First-principles data

1. FeGaO4 (space group I41md), biaxially strained by -1.6% in the (001) plane: PBEsol mean atomic volume 9 Å3/atom
2. V3In (space group Cmcm): PBEsol+DMFT largest long-lived d-shell local moment in the paramagnetic state 0.382 μ_B, largest instantaneous d-electron local moment 1.990 μ_B, quasiparticle mass renormalisation 1.423
3. Ba2AgAu4Sb3 (space group P-4m2), +0.75% uniaxial strain along [110]: MACE-MPA-0 (machine-learned potential) mean atomic volume 27 Å3/atom
4. HfZrSi2C4 (space group P3m1): HSE06 lowest photon energy hν with α ≥ 10 μm⁻¹ 1.558 eV, reflectance (589 nm) 35.61 %, real refractive index (589 nm) 3.335, k at 589 nm 1.388, real refractive index (193 nm) 2.770, k at 193 nm 2.036
5. L10 PtFe: PBEsol (remark: not the ground state) ΔEf -0.2 eV per atom; vs experiment: formation enthalpy -45.9 kJ/mol (give or take 0.02)
6. W3NbAl2N2 (space group P3m1): AM05 near-Fermi-level density of states (DOS, window half-width ≈ 0.2 eV) 0.677 states/eV per atom
7. RbGeBiI6 (space group P312): PET-OMat-S+D3(BJ) (machine-learned potential) Voigt–Reuss–Hill shear modulus 3.04 GPa, Hill Young's modulus EH 8.44 GPa, single-crystal elastic constant C11 21.42 GPa, single-crystal elastic constant C12 14.17 GPa, single-crystal elastic constant C13 9.81 GPa, single-crystal elastic constant C33 11.92 GPa
8. Bi2RuNiO6 (space group P4/mmm): PBEsol near-Fermi-level density of states (DOS, window half-width ≈ 0.2 eV) 0.536 states/eV per atom, DOS spin polarization near EF -20.64 %, maximum atom-resolved spin moment 1.051 μ_B
9. BaCa2ZnSi2O8 (space group P-3m1): HSE06 calculated minimum direct band gap 6.356 eV
10. CF4 (space group Fdd2): rev-vdW-DF2 average electron effective mass 0.68 mₑ
11. Ni2SiGe (space group Fm-3m), under 8 GPa pressure: MACE-MPA-0 (machine-learned potential) (remark: without LO-TO splitting) highest Γ-point phonon frequency 250 cm⁻¹
12. Cr3Co (space group Cmcm): PET-OMat-S (machine-learned potential) frequency of the lowest Γ-point optical mode (negative values denote imaginary frequencies) 125.9 cm⁻¹
13. AgIn5 (space group I4/mcm), under 2 GPa pressure: r2SCAN+D3(BJ) near-Fermi-level density of states (DOS, window half-width ≈ 0.4 eV) 0.327 states/eV per atom
14. MgTiSi2O7 (space group C2): SCAN+rVV10 lowest photon energy hν with α ≥ 10 μm⁻¹ 3.981 eV, reflectance (589 nm) 10.52 %, real refractive index (589 nm) 1.960, k at 589 nm 0.000, real refractive index (193 nm) 2.070, k at 193 nm 0.501
15. Mg4Zn3CdS8 (space group C2): HSE06 average S-site bond length (4 nearest neighbors) 2.426 angstrom
16. TiWCSi (space group R3m), biaxially strained by -2.4% in the (0001) plane: rSCAN calculated energy band gap 0.0 eV
17. Sr2Cu2CdGe3 (space group Amm2): HSE06 near-Fermi-level density of states (DOS, window half-width ≈ 0.2 eV) 0.363 states/eV per atom
18. Sn2BiScSe2S3 (space group Cm), biaxially strained by +1.2% in the (001) plane: PBEsol mean atomic volume 26 Å3/atom
19. C3HClTe3 (space group P21/c), under 2 GPa pressure: HSE06+D3(BJ) mean atomic volume 20 Å3/atom
20. rock salt InP (space group Fm-3m): MACE-MPA-0 (machine-learned potential) bulk modulus B0 81 GPa; vs experiment: bulk modulus 130 GPa (6-coordinate, high-pressure phase)
21. K2Ga2O2TeS (space group Pmm2): PBEsol ΔEf -1.1 eV per atom
22. C5FeO5 (space group C2/c), under 1.5 GPa pressure: PET-OMAD-S+D3(BJ) (machine-learned potential) (remark: without LO-TO splitting) highest Γ-point phonon frequency 2108 cm⁻¹; vs experiment: C5FeO5 (C2/c) at ambient pressure: highest zone-centre phonon 2116 cm⁻¹ (120 K, Raman spectroscopy)
23. Ta5Co4Mo (space group P4/mmm): HSE06 calculated energy band gap 0.0 eV
24. CaS2C2O6F6 (space group R-3), biaxially strained by +2.4% in the (0001) plane: PET-OMat-S+D3(BJ) (machine-learned potential) E_strained − E_unstrained 0.574 meV/atom, mean in-plane stress σ∥ (positive = tensile) 0.230 GPa
25. MnFe5Al6 (space group P4/mmm): PBEsol+DMFT calculated energy band gap 0.0 eV
26. SrCuO2 (space group Cmcm), under 10 GPa pressure: SG4 near-Fermi-level density of states (DOS, window half-width ≈ 0.2 eV) 0.168 states/eV per atom
27. Eu2MgH6 (space group P-3m1): PBEsol+U+SOC calculated energy band gap 0.9 eV
28. Mg3Hg2Se2Te3 (space group Imm2): PBEsol average electron effective mass 0.10 mₑ
29. NpBr3 (space group P63/m), biaxially strained by +0.8% in the (0001) plane: r²SCAN magnetic moment per atom 1.0 Bohr magnetons per atom
30. ScSe2 (space group Pmmn): PET-OMAD-S (machine-learned potential) mean atomic volume 20 Å3/atom
31. PbCdSnTe3 (space group P3m1), biaxially strained by +2.4% in the (0001) plane: r²SCAN unit-cell edge length a 4.593 angstrom, cell parameter along the c axis 10.64 angstrom, mass density 7.014 g/cc, average nearest-neighbor distance 3.159 angstrom, smallest first-neighbour distance of lead 3.252 angstrom, longest Pb–neighbour distance in the first coordination sphere 3.287 angstrom
32. UPb (space group P4/mmm): PBEsol near-Fermi-level density of states (DOS, window half-width ≈ 0.2 eV) 2.592 states/eV per atom, mean Fermi speed 1.869 10⁵ m/s, DOS spin polarization near EF 60.32 %, maximum atom-resolved spin moment 2.588 μ_B